{"compound": "NbS2Cl2", "system": "sheet", "method": "HSE06@PBE", "calculated direct gap Eg,dir [eV]": 2.637}
{"compound": "SnPbSTe", "space_group": "No. 160", "method": "SCAN", "calculated direct gap Eg,dir [eV]": 0.286}
{"compound": "MgZn₅O₆", "space_group": "No. 8", "method": "PBE", "calculated direct gap Eg,dir [eV]": 1.074}
{"compound": "Zn₆S₄SeTe", "space_group": "No. 156", "method": "HSEsol", "calculated direct gap Eg,dir [eV]": 1.125}
{"compound": "Pb3HfZr2O9", "space_group": "Cmmm", "method": "r2SCAN", "calculated direct gap Eg,dir [eV]": 2.884}
{"compound": "Ba2CaB2O6", "space_group": "C2/m", "system": "-2% biaxial strain in the (001) plane", "method": "HSEsol", "calculated direct gap Eg,dir [eV]": 5.736}
{"compound": "cubic boron nitride", "system": "at 3 gigapascals", "method": "GW (G0W0@PBE)", "calculated direct gap Eg,dir [eV]": 11.09, "measured": "BN (hexagonal (layered), P63/mmc): smallest direct gap = 6.42 eV (film, 300 K, photocurrent excitation spectroscopy)"}
{"compound": "Sc2AlN3", "space_group": "P-3m1", "method": "rSCAN", "calculated direct gap Eg,dir [eV]": 2.263}
{"compound": "Bi2CdS4", "space_group": "I-42d", "system": "at 2 GPa", "method": "LDA", "calculated direct gap Eg,dir [eV]": 1.313}
{"compound": "aluminum(III) oxide", "space_group": "No. 160", "system": "under uniaxial strain of +2.4% in the [0001] direction, other dimensions fixed", "method": "PBE+D4", "calculated direct gap Eg,dir [eV]": 4.036, "measured": "unstrained Al2O3 (hR10, R-3c): band gap = 8.7 eV (ceramic, >99% purity)"}
{"compound": "rock-salt ZnO", "space_group": "Fm-3m", "method": "GW (G0W0@PBE)", "calculated direct gap Eg,dir [eV]": 3.219, "measured": "ZnO (adamantine, P63mc): band gap = 3.3 eV (300 K)"}
{"compound": "LiZnPTe₄", "space_group": "No. 82", "method": "PBEsol", "calculated direct gap Eg,dir [eV]": 1.062}
{"compound": "NaLaZr₂O₆", "space_group": "No. 123", "system": "at 16 gigapascals", "method": "LDA", "calculated direct gap Eg,dir [eV]": 3.283}
{"compound": "ordered Ge₀.₅Si₀.₅O₂", "space_group": "No. 3", "method": "HSE06", "calculated direct gap Eg,dir [eV]": 6.134}
{"compound": "CdBe₃S₂Se₂", "space_group": "No. 156", "method": "PBEsol", "calculated direct gap Eg,dir [eV]": 2.247}
{"compound": "sellaite (magnesium difluoride)", "system": "-3.6% biaxial strain parallel to (001)", "method": "PBE", "calculated direct gap Eg,dir [eV]": 7.235, "measured": "unstrained MgF2 (P42/mnm): band gap = 12.0 eV"}